DFT results

LuSeF in R-3m | HSE06@PBE | theoretical smallest direct gap 3.635 eV
Ge4S7Se in R3m | PET-MAD-S 1.6 (machine-learned potential) | volume 19.9 Å³/atom
wurtzite AlSb | DFT (PBE) | shear modulus (Hill average) 28.18 GPa | Young's modulus (Hill average) 71.03 GPa | elastic constant C11 90.78 GPa | elastic constant C12 33.08 GPa | elastic constant C13 23.10 GPa [expt.: AlSb (F-43m): shear modulus 31.9 GPa, Young's modulus 83 GPa (polycrystal, 298 K)]
ZrGeSi4N8 in Pm | SevenNet-l3i5+D3(BJ) (machine-learned potential) | volume 11.9 Å³/atom
ZnN4H8Br2 in C2/m | DFT (PBEsol) | hole mass (harmonic mean over directions) 1.700 m_e
ordered W0.5Mo0.5SSe in Cm, +1.6% strain along the [010] axis, no transverse cell relaxation | HSE06@PBE | theoretical band gap 1.20 eV [expt.: W0.5Mo0.5SSe (alloy, P63/mmc): optical gap 1.74 eV (nanostructure, UV-Vis absorbance)]
ordered SnHf0.5Ti0.5O3 in P4/mmm | HSE06 hybrid DFT | theoretical smallest direct gap 2.181 eV
Al2NP in P-3m1 | rVV10 | density of states within about 0.2 eV of the Fermi level 0.205 states/eV per atom
KCuWCl6 in F-43m | DFT (PBEsol) | formation energy -0.77 eV/atom
BC2N in P2221, +2% [001] uniaxial strain | DFT (PBEsol) | lowest optical phonon at the zone centre (negative if imaginary) 682.3 cm⁻¹ | mean electronic relative permittivity 5.700
Mn2P2O7 in P21/c | DFT-LDA (remark: not the ground state) | density 3.934 g/cm³ | mean distance to the nearest neighbour 1.629 Å | lattice constant a 4.500 Å | lattice constant b 10.12 Å | lattice constant c 5.300 Å | β of the conventional cell 97.14 ° [expt.: Mn2P2O7 (C2/m): density 3.7 g/cm³]
FeMo in Pm-3m | r2SCAN meta-GGA | bulk modulus 200 GPa
Sc5AlN6 in C2/m | DFT (PBE) | lattice constant a 13.74 Å | lattice constant b 3.148 Å | lattice constant c 6.285 Å | density 4.213 g/cm³ | mean distance to the nearest neighbour 2.192 Å | β of the conventional cell 103.2 °
CrSi2 in P6422 | SevenNet-0 (machine-learned potential) (remark: without LO-TO splitting) | highest zone-center phonon 357 cm-1 [expt.: highest zone-centre phonon 456 cm⁻¹ (single crystal, 295 K, circularly polarised Raman)]
Nb2S3Se in P3m1 | r2SCAN+D3(BJ) (remark: doubtful) | density of states within about 0.4 eV of the Fermi level 0.669 states/eV per atom
Pt5TlSi in P4/mmm, biaxial ε∥ = +2.25%, (001) plane | DFT (PBEsol) | strain normal to the (001) plane -2.447 %
InGaAlP3 in Imm2 | PET-OMat-S (machine-learned potential) | elastic Debye temperature 386.7 K
WMo3S8 in Pmm2, +2% biaxial strain in the (010) plane | GFN1-xTB (tight binding) (remark: doubtful: it relaxed to a cell whose proportions differ from the given one's by over 8%) | volume 18.2 Å³/atom
ordered Ba0.5Sr0.5TiO3 in I4mm, +2% biaxial (100) strain at constant perpendicular cell length | DFT (PBEsol) | energy relative to the unstrained cell 9.355 meV/atom | mean in-plane stress, positive in tension 6.039 GPa
ZnCl2 in R-3m | rev-vdW-DF2 | volume 21.2 Å³/atom [expt.: ZnCl2 (P21/c): volume 25.10 Å³/atom (diffraction)]
NiRhZnSi in F-43m, at a pressure of 6 GPa | SCAN | volume 11.9 Å³/atom
Hf2VNb3N6 in P3m1 | SCAN (remark: doubtful: it includes the strain energy of another functional's geometry) | formation energy -1.40 eV/atom
AgCuCl2 in P3m1, biaxial ε∥ = +1.2%, (0001) plane | DFT (PBE) | lowest optical phonon at the zone centre (negative if imaginary) 22.43 cm⁻¹
W2TeO9 in Cm | r2SCAN meta-GGA | electron effective mass 0.56 m_e